Calculated properties

| formula | space group | system | functional | result | expt. |
|---|---|---|---|---|---|
| cubic RuCr₂ | Fd-3m, No. 227 | at 1.5 GPa | DFT-LDA | mean density of states in a window of roughly ±0.2 eV centred on EF 0.768 states/eV per atom | - |
| tetragonal Co₄WTa₅ | P4/mmm, No. 123 | - | MACE-MPA-0 (machine-learned potential) | shear modulus (VRH average) 50.16 GPa; Hill Young's modulus EH 139.7 GPa; c11 306.4 GPa; c12 236.9 GPa; c13 169.3 GPa; c33 243.3 GPa | - |
| trigonal Bi₂SrO₆ | P-31m, No. 162 | +3% uniaxial strain along [11-20] | GGA-PBEsol | photon energy at which the absorption coefficient reaches 10 μm⁻¹ 2.358 eV; reflectance (589 nm) 20.20 %; n(589 nm) 2.579; n(193 nm) 2.441; 193 nm extinction coefficient 0.744 | - |
| monoclinic P₂S₃ | P2₁/c, No. 14 | - | r²SCAN+D3(BJ) | me* 1.08 m₀ | - |
| rhombohedral Sc₆CSb | R-3, No. 148 | - | HSE | atomic volume 21.4 Å^3/atom | - |
| Cd3HgS4 | R-3m | - | DFT-LDA | mean density of states in a window of roughly ±0.2 eV centred on EF 0.323 states/eV per atom | - |
| orthorhombic HfBa₂STe₂Se | Immm, No. 71 | -0.8% biaxial strain in the (010) plane | HSE | computed E_gap 0.81 eV | - |
| tetragonal ZnFe₂Mn | P4/mmm, No. 123 | - | SevenNet-0 (machine-learned potential) | shear modulus (VRH average) 65.73 GPa; Hill Young's modulus EH 171.9 GPa; highest Γ-point phonon frequency of the simulation cell 265.4 cm⁻¹; Hill-averaged Poisson ratio 0.308; longitudinal sound velocity vl (polycrystalline) 5.369 km s⁻¹; transverse wave speed cT in a polycrystalline solid 2.829 km s⁻¹ | - |
| hexagonal IrCaO₃ | P6₃22, No. 182 | at 4 GPa | r²SCAN+SOC | atomic volume 13.1 Å^3/atom | IrCaO3 (Cmcm) at ambient pressure: volume = 11.29 Å³/atom (2 K, diffraction) |
| cubic Pb₂Bi₂O₇ | Fd-3m, No. 227 | - | TM | atomic volume 14.9 Å^3/atom | - |
| cubic P | Pa-3, No. 205 | - | r²SCAN+D3(BJ) | atomic volume 35.0 Å^3/atom | P (Cmce): volume = 19.03 Å³/atom (293 K, diffraction) |
| trigonal HfSrTeO₆ | P312, No. 149 | - | r²SCAN0 | computed minimum direct band gap 6.109 eV | - |